{"formula": "LaCrC₂", "sg": "Amm2, #38", "case": "spins parallel", "xc": "PBEsol", "largest atomic spin magnetic moment [μB]": 1.375, "density of states within about 0.4 eV of the Fermi energy [states/eV per atom]": 0.481, "spin polarisation near the Fermi level [%]": 4.04}
{"formula": "SrNb₆O₁₆", "sg": "Amm2, #38", "xc": "r²SCANh", "calculated direct band gap [eV]": 3.679}
{"formula": "Nb₅W₂", "sg": "R3̄m, #166", "xc": "r2SCAN", "density of states within about 0.2 eV of the Fermi energy [states/eV per atom]": 0.964}
{"formula": "CuFeS2", "sg": "I-4", "case": "+1.5% uniaxial strain along [001]", "xc": "PBEsol", "density of states within about 0.2 eV of the Fermi energy [states/eV per atom]": 0.328, "E_strained − E_unstrained [meV per atom]": 0.481, "tension-positive uniaxial stress [GPa]": 0.719}
{"formula": "La2SnBr2", "sg": "R-3m", "xc": "CAM-B3LYP", "calculated direct band gap [eV]": 3.734}
{"formula": "MgCu2GeSe4", "sg": "I-4", "xc": "SCAN", "average volume per atom [Å³ per atom]": 22.5}
{"formula": "Hg₃HfSe₂Br₆", "sg": "P2₁/c, #14", "case": "+1.12% shear strain between [100] and [010]", "xc": "AM05", "CBM effective mass [m₀]": 0.48}
{"formula": "MnCN2", "sg": "P63/mmc", "xc": "HSE06", "remark": "not the ground state", "heat of formation [eV per atom]": -0.28}
{"formula": "Ba3SrNi2Sb2O12", "sg": "P-4m2", "xc": "r2SCAN", "average volume per atom [Å³ per atom]": 12.7}
{"formula": "IrGe₄", "sg": "P3₁21, #152", "case": "-3% biaxial strain in the (0001) plane", "xc": "PET-OMat-S (machine-learned potential)", "E_strained − E_unstrained [meV per atom]": 23.52, "mean in-plane stress (negative in compression) [GPa]": -7.212}
{"formula": "InAl₂B₂As₅", "sg": "R3m, #160", "xc": "SCAN", "remark": "doubtful: it includes the strain energy of another functional's geometry", "heat of formation [eV per atom]": -0.06}
{"formula": "Ti3Co3Si2Ge", "sg": "P-6", "xc": "r2SCAN", "density of states within about 0.2 eV of the Fermi energy [states/eV per atom]": 0.683}
{"formula": "RuGaO₄", "sg": "P2₁/c, #14", "xc": "r2SCAN", "density of states within about 0.4 eV of the Fermi energy [states/eV per atom]": 0.285, "spin polarisation near the Fermi level [%]": 20.06, "largest atomic spin magnetic moment [μB]": 1.810}
{"formula": "SnZrO₃", "sg": "Amm2, #38", "case": "+1% biaxial strain in the (010) plane", "xc": "r2SCAN", "direction-averaged hole mass mh (harmonic mean) [m₀]": 0.598, "E_strained − E_unstrained [meV per atom]": 1.439, "mean in-plane stress (negative in compression) [GPa]": 1.802}
{"formula": "ordered Hf₂.₅Zr₀.₅C", "sg": "C2, #5", "xc": "SevenNet-0 (machine-learned potential)", "bulk modulus [GPa]": 79}
{"formula": "B₅P₂AsSb₂", "sg": "P1, #1", "case": "P1 order with 56% unlike pairs", "xc": "LDA", "remark": "doubtful: it includes the strain energy of another functional's geometry", "energy per atom referenced to the C2 atomic arrangement [meV per atom]": 7.107}
{"formula": "V₅ReRu₄", "sg": "P4/mmm, #123", "xc": "MACE-MPA-0 (machine-learned potential)", "lowest optical-branch frequency at the BZ center (negative for an imaginary mode) [1/cm]": 63.51}
{"formula": "WAs", "sg": "P4/nmm, #129", "xc": "r2SCAN", "heat of formation [eV per atom]": 0.15}
{"formula": "AlSiO3", "sg": "P-31m", "case": "+2% uniaxial strain along [1-100]", "xc": "PBEsol", "average volume per atom [Å³ per atom]": 10.9}
{"formula": "Ti4CoZn3", "sg": "P4/mmm", "xc": "LDA", "remark": "doubtful: it includes the strain energy of another functional's geometry", "heat of formation [eV per atom]": -0.26}
{"formula": "La2O3", "sg": "Pnma", "case": "+0.5% biaxial strain in the (100) plane", "xc": "r2SCAN", "average volume per atom [Å³ per atom]": 15.9, "experiment": "unstrained La2O3 (Ia-3): volume 18.62 Å³/atom (diffraction)"}
{"formula": "ordered Mg₀.₅Zn₀.₃₇₅Cd₀.₁₂₅Se", "sg": "C2, #5", "xc": "HSE06", "unit cell dimension a [Å]": 8.315, "b [Å]": 11.74, "c lattice constant [Å]": 8.320, "ρ [g/cm³]": 4.242, "average distance from each atom to its closest neighbor [Å]": 2.508, "angle between the a and c axes of the conventional cell [°]": 90.00}
{"formula": "ordered Ga₀.₂₅Al₀.₇₅Sb₀.₂₅As₀.₇₅", "sg": "P3m1, #156", "case": "+2.4% biaxial strain in the (0001) plane", "xc": "HLE17", "calculated direct band gap [eV]": 0.206}
{"formula": "VSn₂TaTe₇Se", "sg": "Pm, #6", "case": "at 2 GPa", "xc": "r²SCAN-L", "optical reflectivity at a wavelength of 589 nm [%]": 44.32, "index of refraction at 589 nm": 2.821, "optical constant k at λ = 589 nm": 2.380, "index of refraction at 193 nm": 1.250, "optical constant k at λ = 193 nm": 2.106}